DFT results

- O1-NiO2: PET-MAD-S 1.6+D3(BJ) (machine-learned potential) orientation-averaged phonon thermal conductivity at 300 K 232.2 W/(m·K), lattice thermal conductivity perpendicular to the c axis at 300 K 344.7 W/(m·K), lattice thermal conductivity in the c direction at 300 K 7.230 W/(m·K), average lattice thermal conductivity of the isotopically pure crystal at 300 K 276.1 W/(m·K)
- AgZn2BO4 (No. 121): HSE06 hybrid DFT calculated band gap 2.09 eV
- GaP (No. 36): r2SCAN meta-GGA Debye temperature (elastic) 454.3 K; vs observed: GaP (F-43m): Debye temperature 444 K (from elastic constants)
- Tl2PbI2Cl2 (No. 8): SevenNet-0 (machine-learned potential) Voigt–Reuss–Hill shear modulus 2.39 GPa, E_Hill 6.48 GPa, maximum zone-centre vibrational frequency of the computational cell 153.7 cm⁻¹, Hill-averaged Poisson ratio 0.356, polycrystalline P-wave velocity 1.425 km s⁻¹, polycrystalline shear wave velocity 0.674 km s⁻¹
- NiCuAl2 (No. 119): HSE06 hybrid DFT single-crystal elastic constant C44 79.52 GPa
- NaRhF6 (No. 148): r2SCAN meta-GGA formation energy -1.99 eV/atom
- RhNi7 (No. 225): HSE06 hybrid DFT (remark: without LO-TO splitting) highest Γ-point phonon frequency 288 cm⁻¹
- GaO (No. 44): AFQMC cohesive energy 4.614 eV/atom
- CsRb2Au3Bi2 (R-3m): DFT (PBEsol) (remark: without LO-TO splitting) highest Γ-point phonon frequency 160 cm⁻¹
- NbMoAg2Al4 (P-4m2), on the lattice of NbMoCu2Al4: r²SCAN+SOC density of states within about 0.2 eV of the Fermi energy 0.579 states/eV per atom
- KNa2As (No. 225): DFT-LDA lowest optical phonon frequency at Γ (imaginary shown as negative) 105.2 cm⁻¹
- CuTiP2 (No. 129): r2SCAN meta-GGA crystal density 5.305 g/cm3, average nearest-neighbor distance 2.451 Å, cell parameter a 3.475 Å, lattice parameter c 8.985 Å, average distance from the Ti site to its 8 nearest neighbors 2.600 Å
- La3LuCu4O4 (No. 107): r²SCAN+D3(BJ) formation energy -1.88 eV/atom
- La3Ga2 (I4/mmm): DFT-LDA calculated band gap 0.00 eV
- La6Sn3O2 (No. 139): DFT (PBEsol) atomic volume 28.1 A^3/atom
- Pd5In (No. 189): MACE-MPA-0 (machine-learned potential) compression modulus 142 GPa
- Au2AgPdIn2 (No. 5): DFT-LDA atomic volume 17.2 A^3/atom
- Sr2TaNbF14 (No. 6): r2SCAN meta-GGA formation energy -3.78 eV/atom
- WZnAl2 (I-4m2), at 5 GPa: HSE06 hybrid DFT atomic volume 14.2 A^3/atom
- Hf2ZrTa3Fe6 (No. 65): optB88-vdW magnetic moment 0.24 μB/atom
- In4P3Bi (P-43m): GFN1-xTB (tight binding) (remark: without LO-TO splitting) highest Γ-point phonon frequency 295 cm⁻¹
- CdHg2Zn2Te5 (No. 160): mTASK directionally averaged hole effective mass (harmonic mean) 0.180 m_e
- 3R-WS2 (No. 160), shear strain of +1.2% between the [11-20] and [1-100] directions: HSE06+D3 (remark: without LO-TO splitting) highest Γ-point phonon frequency 457 cm⁻¹; vs observed: unstrained WS2 (P63/mmc): highest zone-centre phonon 438.3 cm⁻¹ (powder, 300 K, infrared reflectance)
- Cs2KMoCl6 (Fm-3m): AM05 magnetic moment 0.30 μB/atom